{"formula": "Pt1 Si4 Ti1 Zr2", "sg": "Pm, monoclinic", "case": "biaxially strained by -3% in the (001) plane", "xc": "GGA-PBEsol", "mean atomic volume [Å^3/atom]": 16}
{"formula": "Mg2 Tl1 Zn1", "sg": "F-43m, cubic", "xc": "r²SCAN", "mass per unit volume [g/cm³]": 6.204, "⟨d_NN⟩ [angstrom]": 3.025, "cell parameter a [angstrom]": 6.985, "mean distance d_avg of the 8 nearest atoms from the Zn site [angstrom]": 3.025}
{"formula": "O1 Te2 Y2", "sg": "P-6m2, hexagonal", "case": "+2% strain applied along the [0001] axis", "xc": "r²SCAN", "energy relative to the unstrained structure [meV atom⁻¹]": 5.515, "axial stress under uniaxial loading (tensile positive) [GPa]": 3.187}
{"formula": "SrPbZr2O6", "sg": "Pmm2", "xc": "GGA-PBE", "mean atomic volume [Å^3/atom]": 15}
{"formula": "Hg1 S3 Zn2", "sg": "P3m1, trigonal", "case": "biaxially strained by -1% in the (0001) plane", "xc": "PET-MAD-S 1.6 (machine-learned potential)", "energy relative to the unstrained structure [meV atom⁻¹]": 1.556, "half-trace of the in-plane stress tensor (compression negative) [GPa]": -1.183}
{"formula": "B32 LiCd", "xc": "GGA-PBE", "lowest zone-center optical phonon frequency (negative if imaginary) [cm^-1]": 114.9}
{"formula": "W4Se7Te", "sg": "Cm", "xc": "DFT-LDA", "harmonic mean of the directional hole effective masses [m0]": 0.918}
{"formula": "rhombohedral Sb", "xc": "PW91", "mean atomic volume [Å^3/atom]": 32, "measured": "volume = 30.14 Å³/atom (diffraction)"}
{"formula": "Ge2 Pb1 Si2", "sg": "R3m, rhombohedral", "case": "at a pressure of 1 GPa", "xc": "revTPSS", "electronic density of states near the Fermi level (within about 0.2 eV) [states/eV per atom]": 0.089}
{"formula": "CuCrTe2", "sg": "P-4m2", "case": "+2% uniaxial strain along [100]", "xc": "r²SCAN+rVV10", "electronic density of states near the Fermi level (within about 0.2 eV) [states/eV per atom]": 0.450, "spin polarization near the Fermi level [%]": 99.28, "largest single-site spin moment (m_max) [Bohr magnetons]": 3.494}
{"formula": "As1 Cu1 N2", "sg": "I-42d, tetragonal", "case": "constrained to the CuPN2 lattice", "xc": "GGA-PBE", "calculated electronic band gap [eV]": 0.9}
{"formula": "Pt1 Si1 Ti1", "sg": "Pnma, orthorhombic", "case": "biaxially strained by -1.5% in the (001) plane", "xc": "GGA-PBEsol", "energy relative to the unstrained structure [meV atom⁻¹]": 7.139, "half-trace of the in-plane stress tensor (compression negative) [GPa]": -5.450}
{"formula": "Ca1 Hf2 O7 Sr2", "sg": "I4mm, tetragonal", "case": "at a pressure of 4.5 GPa", "xc": "GGA-PBE", "harmonic mean of the directional hole effective masses [m0]": 1.368}
{"formula": "Eu1 Si1 Zn1", "sg": "Immm, orthorhombic", "xc": "LDA (VWN)", "net spin moment [μB per atom]": 2.3}
{"formula": "NiCu5Al2", "sg": "R-3m", "xc": "GGA-PBEsol", "formation enthalpy [eV atom⁻¹]": -0.2}
{"formula": "1T-NbTe2", "sg": "P-3m1, trigonal", "xc": "PBE+D3(BJ)", "lowest zone-center optical phonon frequency (negative if imaginary) [cm^-1]": 112.5}